Computed values

compound; symmetry; case; method; result; expt.
CuAu-ordered Ga2PAs; P-4m2; -; PBEsol; "lattice constant a 3.920 Å; lattice constant c 5.550 Å; density 4.776 g/cm³; mean distance to the nearest neighbour 2.387 Å"; -
SnTiO3; Amm2; -; LDA; calculated band gap 1.04 eV; SnTiO3 (R-3): band gap = 1.82 eV (powder, diffuse reflectance)
Zr3Mo2AlN6; P3m1; +1.5% uniaxial strain along [0001]; PET-OMAD-S (machine-learned potential); "energy relative to the unstrained cell 3.358 meV/atom; uniaxial stress, positive in tension 7.016 GPa"; -
ZrMoCN; R3m; -; LAK; calculated band gap 0.00 eV; -